Q: What does r²SCAN give for Na4CeIn3S8 (#166)?
A: The electronic DOS at the Fermi energy is 0.14 per eV per atom.

Task: estimate the r²SCAN+rVV10 result for LiMg2InTe4 (#121).
Answer: calculated band gap E_g 2.2 eV

Task: estimate the r²SCAN+U result for CaCo2O2(PO4)2 (#70).
Answer: saturation magnetisation μ_0M_s 0.40 T and spin polarisation at the Fermi level 49 %

Experimentally, Mn3GeC (I4/mcm) has a volume of 11.68 Å³/atom (diffraction).
Q: What does r²SCAN give for Mn3GeC (I4/mcm)?
A: The average volume per atom is 12 A^3/atom.